Simulation summary

RuCoNiAl3 (space group P4mm, No. 99), -2% biaxial strain in the (110) plane / MACE-MPA-0 (machine-learned potential) (remark: without LO-TO splitting) / highest Γ-point phonon frequency: 378 cm-1
cobalt monosilicide (space group C2/m, No. 12) / PET-OMAD-S (machine-learned potential) (remark: without LO-TO splitting) / highest Γ-point phonon frequency: 435 cm-1 [experiment: CoSi (B20 cubic, P213): highest zone-centre phonon = 423.4 cm⁻¹ (single crystal, 40 K, inelastic neutron scattering)]
HgZn5Te6 (space group C222, No. 21) / DFT-PBEsol (remark: without LO-TO splitting) / highest Γ-point phonon frequency: 190 cm-1
PtS (space group P42/m), +1.5% biaxial strain in the (001) plane, other dimensions held / GFN1-xTB (tight binding) (remark: without LO-TO splitting) / highest Γ-point phonon frequency: 349 cm-1
SrBePH (space group P3m1) / DFT-PBEsol (remark: without LO-TO splitting) / highest Γ-point phonon frequency: 1418 cm-1
SnPbGe4S2Te4 (space group Cm, No. 8) / hybrid DFT (HSE06) (remark: without LO-TO splitting) / highest Γ-point phonon frequency: 220 cm-1
HfMo4 (space group R-3m, No. 166) / DFT-PBEsol (remark: without LO-TO splitting) / highest Γ-point phonon frequency: 237 cm-1
NbS2Cl2 (space group C2/m, No. 12) / rVV10 (remark: without LO-TO splitting) / highest Γ-point phonon frequency: 561 cm-1